Simulation summary

We ran r2SCAN+rVV10 on LiErSe₂ [R3̄m] and found that its cell volume per atom is 22.3 Å³ per atom.
We ran r²SCAN on Pt₂ZrAl [P6₃/mmc] and found that its cell volume per atom is 17.2 Å³ per atom.
When Ba4OCl6 [P63mc] is calculated with r2SCAN+rVV10, the cell volume per atom is 29.3 Å³ per atom. In experiments on Ba4OCl6 (P63mc), the volume is 29.31 Å³/atom (diffraction).
We ran r2SCAN+U on Na₅Fe₃O₈ [P1̄] and found that its cell volume per atom is 10.9 Å³ per atom.
When TlV2Cl5 [P21/m] is calculated with r2SCAN+rVV10, the cell volume per atom is 23.1 Å³ per atom.
When Ti₃NbAl₂ [P3̄m1] is calculated with r²SCAN, the cell volume per atom is 16.6 Å³ per atom.
We ran r²SCAN on V₃PdC [Pm3̄m] and found that its cell volume per atom is 12.5 Å³ per atom.
When Rb₂AuAs [Cmcm] is calculated with r²SCAN, the cell volume per atom is 33.0 Å³ per atom.
We ran PBE on VAu₃ [Pm3̄m] and found that its cell volume per atom is 17.5 Å³ per atom.
We ran r2SCAN+rVV10 on Na₂PdTe₂ [Immm] and found that its cell volume per atom is 26.8 Å³ per atom.
We ran r2SCAN+U on RbCrF₅ [P4/m] and found that its cell volume per atom is 16.5 Å³ per atom.
When SmBiPo [P4/nmm] is calculated with r2SCAN+rVV10, the cell volume per atom is 33.3 Å³ per atom.
When KBiFeSbO₆ [R3] is calculated with r²SCAN, the cell volume per atom is 12.6 Å³ per atom.
When Lu₂ZnO₄ [Fd3̄m] is calculated with r²SCAN, the cell volume per atom is 13.4 Å³ per atom.
We ran HSEsol on CsNaCdTe₂ [I4̄m2] and found that its cell volume per atom is 35.3 Å³ per atom.
We ran vdW-DF3-opt2 on RbKO [R3̄m] and found that its cell volume per atom is 25.6 Å³ per atom.
When K₂ZnAs₂ [C2/c] is calculated with HSEsol, the cell volume per atom is 28.1 Å³ per atom.
We ran r2SCAN+D4 on PNH₃Cl₃ [Pmn2₁] and found that its cell volume per atom is 18.1 Å³ per atom.
We ran r2SCAN+rVV10 on half-Heusler LaPdBi and found that its cell volume per atom is 27.2 Å³ per atom.
We ran r2SCAN+U+rVV10 on Cs₃Fe₂Cl₉ [P3̄m1] and found that its cell volume per atom is 27.5 Å³ per atom. Measurements on Cs3Fe2Cl9 (P63/mmc) find a volume of 28.79 Å³/atom (diffraction).
We ran r²SCAN on WRh2Zn [Fm-3m] and found that its cell volume per atom is 14.3 Å³ per atom.
When AgF₃ [C2/c] (without spin polarization) is calculated with r²SCAN, the cell volume per atom is 14.3 Å³ per atom.
We ran r²SCAN on MoCoPd6 [P63/mmc] and found that its cell volume per atom is 14.6 Å³ per atom.
We ran PBE on Al₂Zr₂O₅S₂ [I4/mmm] and found that its cell volume per atom is 13.2 Å³ per atom.